DFT results

## cubic double perovskite barium magnesium tungstate
PBEsol results
remark: without LO-TO splitting
highest zone-center phonon frequency: 809 cm⁻¹
expt.: highest zone-centre phonon 817 cm⁻¹ (ordered perovskite, nu1 mode of WO6 octahedron, Raman)

## C54-titanium disilicide
PET-OMAD-S (machine-learned potential) results
remark: without LO-TO splitting
highest zone-center phonon frequency: 426 cm⁻¹

## CaZn2P2 in P-3m1, No. 164
PBEsol results
remark: without LO-TO splitting
highest zone-center phonon frequency: 298 cm⁻¹

## ordered Mg0.5Zn0.5Se in P3m1, No. 156
PBEsol results
remark: without LO-TO splitting
highest zone-center phonon frequency: 292 cm⁻¹

## ordered Si0.5Ge0.25Sn0.25 in Pmm2, No. 25, (001) plane strained biaxially by +2.25%
GFN1-xTB (tight binding) results
remark: without LO-TO splitting
highest zone-center phonon frequency: 439 cm⁻¹

## KLiTe in P4/nmm, No. 129
PET-OMAD-S (machine-learned potential) results
remark: without LO-TO splitting
highest zone-center phonon frequency: 328 cm⁻¹

## TaVMoC2 in R3m, No. 160
r²SCAN results
remark: without LO-TO splitting
highest zone-center phonon frequency: 666 cm⁻¹

## HfWTiC3 in P3m1, No. 156
PBEsol results
remark: without LO-TO splitting
highest zone-center phonon frequency: 669 cm⁻¹

## ScAlN2 in P3m1
PBEsol results
remark: without LO-TO splitting
highest zone-center phonon frequency: 663 cm⁻¹

## Ga3P2Sb in P3m1
PET-OMAD-S (machine-learned potential) results
remark: without LO-TO splitting
highest zone-center phonon frequency: 353 cm⁻¹
expt.: Ga3P2Sb (alloy, F-43m): highest zone-centre phonon 335 cm⁻¹ (film, Raman scattering)

## MgHgSe2 in P3m1
PBEsol results
remark: without LO-TO splitting
highest zone-center phonon frequency: 270 cm⁻¹

## alpha-magnesium antimonide, uniaxial [11-20] strain of -1.5%
PBEsol results
remark: without LO-TO splitting
highest zone-center phonon frequency: 247 cm⁻¹

## lithium hydride in Fm-3m, No. 225
PBE results
remark: without LO-TO splitting
highest zone-center phonon frequency: 586 cm⁻¹
expt.: highest zone-centre phonon 592 cm⁻¹ (zone-centre TO phonon)

## perovskite cesium calcium fluoride
PBEsol results
remark: without LO-TO splitting
highest zone-center phonon frequency: 368 cm⁻¹

## AgIn in P-6m2, No. 187
r²SCAN results
remark: without LO-TO splitting
highest zone-center phonon frequency: 151 cm⁻¹

## tantalum monoxide in Pm-3m, No. 221
PBEsol results
remark: without LO-TO splitting
highest zone-center phonon frequency: 529 cm⁻¹